## Lu2CoAl8 (space group P4/mmm), at a pressure of 3 GPa
DFT (PBEsol) results
change in cell volume: -2.880 %

## MoReS2Te2 (space group Imm2), (001) in-plane biaxial strain of +2%
DFT (PBEsol) results
theoretical energy band gap: 0.0 eV

## Ba2S3 (space group I41md)
PBE+D3 results
average volume per atom: 29 Å³ per atom

## Si2N2O (space group Cmc21)
DFT-LDA results
remark: doubtful: it includes the strain energy of another functional's geometry
formation energy: -1.9 eV atom⁻¹
experiment: formation enthalpy -888 kJ/mol (powder, 298.15 K, Knudsen-cell mass spectrometry)

## W7Cr (space group C2/m)
PET-OMat-S (machine-learned potential) results
remark: without LO-TO splitting
highest Γ-point phonon frequency: 248 cm^-1

## B2 HfIr
r2SCAN meta-GGA results
crystallographic density Dx: 17.70 g/cm³
mean NN distance: 2.827 Å
lattice parameter a: 3.264 Å
average distance from the Hf site to its 8 nearest neighbors: 2.827 Å
experiment: a = 3.21 Å (CsCl type)

## Zn2ZrGeO6 (space group R3)
HSE06@PBE results
theoretical energy band gap: 5.1 eV

## InSc2AlN4 (space group P-4m2), -0.75% biaxial strain in the (001) plane
DFT-LDA results
remark: doubtful
hole effective mass mh* harmonically averaged over directions: 4.591 m_e

## Ge5Si3 (space group P3m1)
Tersoff (force field) results
average volume per atom: 22 Å³ per atom

## Zr7Nb2 (space group P-6m2), on the lattice of Ti7Nb2
DFT (PBE) results
density of states N(E) averaged over approximately EF ± 0.2 eV: 1.068 states/eV per atom

## ZrTi2PtSi4 (space group Pm)
DFT (PBEsol) results
lattice parameter a: 4.942 Å
lattice constant b: 3.708 Å
c: 6.709 Å
crystallographic density Dx: 6.680 g/cm³
mean NN distance: 2.479 Å
lattice parameter β (conventional cell): 91.08 °

## tetragonal BaTiO3 (space group P4mm)
DFT (PBE) results
average volume per atom: 13 Å³ per atom
experiment: volume 12.85 Å³/atom (diffraction)

## ScAlN2 (space group P4/mmm), under +4.5% shear between [100] and [001]
r2SCAN meta-GGA results
hole effective mass mh* harmonically averaged over directions: 0.358 m_e
strain energy per atom: 13.81 meV per atom
shear stress σs: 9.825 GPa

## cryolite-type Na3LuF6 (space group P21/c)
r2SCAN meta-GGA results
electron effective mass m*: 0.56 m_e

## LiCs3BrICl2 (space group P4/mmm)
PET-OMat-S (machine-learned potential) results
formation energy: -1.7 eV atom⁻¹

## sarcopside-type Ni3P2O8 (space group P21/c), +1% uniaxial deformation along [010]
DFT (PBEsol) results
largest local spin magnetic moment μ_spin: 1.614 μB
strain energy per atom: 0.495 meV per atom
uniaxial tensile stress (negative in compression): 1.813 GPa

## Cu3GeO4 (space group Cm), in the Sn3GeO4 lattice
rev-vdW-DF2 results
mean NN distance: 1.889 Å
average distance from the Cu site to its 4 nearest neighbors: 2.087 Å

## RuPdNi2Ge4 (space group Pm)
DFT-LDA results
density of states N(E) averaged over approximately EF ± 0.2 eV: 0.323 states/eV per atom

## Bi2O2Se (space group I4/mmm)
MACE-MPA-0 (machine-learned potential) results
bulk elastic modulus: 88 GPa

## ScGaN2 (space group P3m1)
DFT-LDA results
remark: doubtful: it includes the strain energy of another functional's geometry
formation energy: -1.3 eV atom⁻¹

## TiMo (space group Cmmm)
r2SCAN meta-GGA results
lowest Γ-point phonon frequency excluding acoustic modes (imaginary reported as negative): 169.4 cm^-1

## stannite Cu2HgGeS4 (space group I-42m)
DFT (PBEsol) results
Tm: 962.8 K
experiment: melting point 907 °C (congruent)

## rhombohedral graphite (C) (space group R-3m), -0.75% biaxial strain in the (0001) plane
GFN1-xTB (tight binding) results
strain energy per atom: 4.613 meV per atom
average of the two in-plane principal stresses (tension taken as positive): -11.72 GPa

## Mn6ZnGeC2 (space group P4/mmm), +2.25% shear strain between [100] and [001]
PET-OMat-S (machine-learned potential) results
strain energy per atom: 0.969 meV per atom
shear stress σs: 1.240 GPa

## Al3As2Sb (space group I-4m2), -1.5% uniaxial strain along [001]
r2SCAN meta-GGA results
theoretical energy band gap: 1.5 eV

## Ca2TiSnO6 (space group P4/mmm)
SCAN results
remark: doubtful
electron effective mass m*: 1.87 m_e

## Nb2O5 (space group Pmmn), +2.25% biaxial strain in the (010) plane, other dimensions held
r2SCAN+rVV10 results
electron effective mass m*: 0.79 m_e
experiment: Nb2O5 (α): electron mass 4 m_e (oxygen-deficient, n-type, Seebeck effect)

## 6H-ZnS, uniaxial [0001] strain of -4.5%, laterally clamped
DFT (PBE) results
mean NN distance: 2.309 Å
shortest S–X distance (X in the first shell): 2.307 Å
maximum first-shell S–neighbour separation r_max: 2.330 Å

## Tl3AsSe2S (space group Cm), (001) in-plane biaxial strain of +0.75%
DFT (PBEsol) results
lattice parameter a: 7.326 Å
lattice constant b: 9.658 Å
c: 6.065 Å
crystallographic density Dx: 7.648 g/cm³
mean NN distance: 2.650 Å
shortest As–X distance (X in the first shell): 2.252 Å

## SiO2 (space group P1), (001) in-plane biaxial strain of -2.4%
DFT (PBEsol) results
maximum first-shell Si–neighbour separation r_max: 1.642 Å
strain perpendicular to the (001) plane: 1.996 %

## InB2AlN4 (space group P3m1)
DFT (PBEsol) results
remark: doubtful
mean high-frequency relative permittivity: 6.433

## Al8As7Sb (space group Pm), -1.2% uniaxial deformation along [010]
r2SCAN meta-GGA results
lattice parameter a: 9.699 Å
lattice constant b: 3.999 Å
c: 9.699 Å
crystallographic density Dx: 3.810 g/cm³
mean NN distance: 2.464 Å
shortest Sb–X distance (X in the first shell): 2.590 Å